crystal, symmetry, case, method, volume [Å³ per atom], measured
AgF₃, "R-3c, No. 167", -, DFT-r2SCAN, 15.2, -
Br₃CrRb, "C2/c, No. 15", -, r2SCAN+rVV10, 30.1, -
Cl₉Cu₃W₂, "P1, No. 1", -, r2SCAN+rVV10, 20.8, -
ClCu₂IN₂, "Pmn2₁, No. 31", -, DFT-r2SCAN, 22.7, -
rutile-type FeO₂, -, -, DFT-r2SCAN, 9.9, FeO2 (P1): volume 14.21 Å³/atom (diffraction)
NaNiCo2O6, C2/m, -, r2SCAN+U, 11.5, -
MgMn₄Ni₅, "Cmmm, No. 65", -, r2SCAN+rVV10, 12.1, -
CsGaS2-mC16, C2/c, -, r2SCAN+rVV10, 30.1, volume 30.83 Å³/atom (diffraction)
O₃Rb₂Zr, "Cmc2₁, No. 36", -, DFT-r2SCAN, 19.6, -
Ce4Rh12Si, Im-3m, -, DFT-r2SCAN, 16.5, -
Be₂GdNi₃, "P6/mmm, No. 191", -, DFT-r2SCAN, 12.3, -
Be₂Ru, "P-62m, No. 189", -, DFT-PBE, 9.6, -
FeLiO₆Si₂ pyroxene, "C2/c, No. 15", -, DFT-PBE, 11.0, volume 10.39 Å³/atom (diffraction)
Br₄CuMn, "I-4, No. 82", -, DFT-HSE06, 34.2, -
MoSe₄Ta, "Pm, No. 6", -, r2SCAN+rVV10, 21.3, -
H₃Ti₄, "I4₁/amd, No. 141", -, DFT-r2SCAN, 11.1, -
Al₂HgTe₄, "P2₁/m, No. 11", -, r2SCAN+rVV10, 32.3, -
W3Si4N9, P3m1, -, DFT-PBE, 11.5, -
B3 MgO, -, non-spin-polarized, DFT-r2SCAN, 11.8, MgO (Fm-3m): volume 9.34 Å³/atom (diffraction)
Cs₂N₂SZn₃, "Cc, No. 9", -, DFT-r2SCAN, 25.0, -
C₂IrNa₂, "P-3m1, No. 164", -, DFT-r2SCAN, 19.0, -
As₂CsH₂O₈Sc, "P2₁/c, No. 14", -, r2SCAN+rVV10, 13.6, "volume 13.90 Å³/atom (293 K, diffraction)"
F₄MgNa₂, "I4/mmm, No. 139", -, r2SCAN+rVV10, 12.2, -
Cr₃O₄, "Immm, No. 71", -, DFT-r2SCAN, 10.2, -